First-principles data

compound, space group, system, functional, remark, result, experiment
hexagonal ZrSn₂(11-21) surface, P6₂22, -, r²SCAN, -, electron work function 4.07 eV, -
FeIn3, P42/mnm, "(112) surface, no spin", LDA, may be polar, surface energy σ 1.27 J/m^2, -
MgAl2S4, R-3m, -, HSE, -, computed minimum direct band gap 3.12 eV, "MgAl2S4 (Pnma): band gap 4.14 eV (single crystal, 300 K, optical energy gap)"
Hf2Te3, R-3, interstitial O, r²SCAN+rVV10, -, binding energy (BE) of one additional O atom 3.38 eV; excess volume of the cell with one added O atom over the pristine cell 15.0 Å³; M_tot(host cell + one O atom) − M_tot(host cell) 0.00 Bohr magnetons, -
monoclinic La₂Zn₂O₅, Cc, -, r²SCAN, -, modulus of elasticity in shear 47 GPa; elastic modulus (E) 125 GPa, -
rhombohedral V₃N₂, R-3c, -, r²SCAN, -, K_0 300 GPa, -
ZrNbN, P4/nmm, -, r²SCAN, -, lowest principal value of ρ_e-ph at 300 K from the r2SCAN functional 21.75 μΩ-cm; ρ_max/ρ_min over crystal directions in r2SCAN 1.49; phonon-limited resistivity at 77 K from the Ziman formula (r2SCAN) 2.54 μΩ-cm; r2SCAN phonon-limited TCR at 300 K 0.412 % per K; Drude relaxation time at 300 K (r2SCAN) 8.5 fs; r2SCAN plasma frequency 4.86 eV, -
hexagonal YSi₂, P6/mmm, -, r²SCAN, -, elongation of the equilibrium crystal shape 1.08; ECS flatness 1; surface energy weighted by Wulff facet area fractions 0.618 J/m^2; formation energy E_f of 5 nm NPs -0.454 eV/atom; sphericity of the Wulff shape 0.94, -